Simulation summary

DFT (r2SCAN) predicts that CuGaO3 (R-3) has a largest local moment of 1.01 Bohr magnetons, a μ_0M_s of 0.00 T and a lowest energy among non-FM spin configurations, referenced to FM of -9 meV per magnetic atom.
DFT (r2SCAN) gives Y2CoTi2N5 (Cmcm) an E_f of -1.5 eV atom⁻¹.
r2SCAN+rVV10 gives the (0001) surface plane of PdO2 (palladium dioxide) (P-3m1) a surface energy σ of 0.2 J/m2.
r2SCAN+rVV10 predicts that PtSn3O3(O2) (Pc) has a volume of 14 Å^3/atom.
r2SCAN+U gives LiMn2O3 (P-1) a calculated band-gap energy of 0.7 eV.
r2SCAN+rVV10 gives La4AsO2 (P1) (remark: the magnetic order is undecided) a magnetization M of 0.0 μB per atom.
DFT (r2SCAN) predicts that Zr4Co2In4Sn (P2/m) has an elastic shear modulus of 63 GPa and an E-modulus of 156 GPa.
r2SCAN+rVV10 predicts that VPdCuP2 (Pnma) has a density of 6.82 g/cm^3, a formation energy ΔE_cp relative to the most competing phases of 171 meV/atom, an energy of cohesion of 4.52 eV atom⁻¹ and an electronic DOS g(E_F) of 0.27 per eV per atom.
r2SCAN+rVV10 gives Cu2Se (P21/c) (no spin) a volume of 16 Å^3/atom. Experimentally, Cu2Se (F-43m) has a volume of 16.60 Å³/atom (diffraction).
DFT (r2SCAN) gives the HfFeNi4 (331) surface (F-43m) a surface energy σ of 2.4 J/m2.
DFT (r2SCAN) gives the ZrWN2 (111) surface (P2_1/m) a work function of 2.7 eV.
r2SCAN+rVV10 gives Tl2Re3Cl18 (P1) a bulk modulus B_0 of 15 GPa.
DFT (r2SCAN) predicts that Ti7Ru6Os3Sb4 (R-3m) has a volume of 16 Å^3/atom.
r2SCAN+rVV10 predicts that Nb2Ni3P4 (C2/m) has a volume of 14 Å^3/atom.
r2SCAN+U predicts that the Pb3Fe4O9 (02-21) surface (R-3) (remark: perhaps lowered by a distortion) has a surface energy σ of 0.8 J/m2.
r2SCAN+rVV10 predicts that YB3O6 (yttrium metaborate) (P1) has a volume of 11 Å^3/atom.
DFT (r2SCAN) predicts that BaTi4Cu2 (P4/nmm) has a density of 4.90 g/cm^3, a formation energy ΔE_cp relative to the most competing phases of 28 meV/atom, an energy of cohesion of 4.15 eV atom⁻¹ and an electronic DOS g(E_F) of 0.55 per eV per atom.
DFT (r2SCAN) gives Li2CoFeAlS5 (P1) a calculated direct band gap of 1.27 eV.
DFT (r2SCAN) predicts that ordered FeGe0.2Si0.8 (P2_12_12_1) (remark: the magnetic order is undecided) has a largest local moment of 1.65 Bohr magnetons, a μ_0M_s of 0.00 T, a magnitude of the spin polarisation P at the Fermi energy of 0.00 % and a lowest energy among non-FM spin configurations, referenced to FM of -5 meV per magnetic atom.
r2SCAN+rVV10 gives TiGeMoS4 (P1) an E_f of -1.0 eV atom⁻¹.
DFT (r2SCAN) predicts that Ge2ON2 (Cmc2_1) has a density of 4.55 g/cm^3, a formation energy ΔE_cp relative to the most competing phases of 4 meV/atom and an energy of cohesion of 4.69 eV atom⁻¹.
DFT (r2SCAN) predicts that Sc4C2SBrCl (P63mc) has an E_f of -1.6 eV atom⁻¹.
r2SCAN+rVV10 predicts that Cr2SnTe5 (P3) has a volume of 28 Å^3/atom.
DFT (r2SCAN) gives LiMnCrS3 (R3c) an E_f of -1.2 eV atom⁻¹.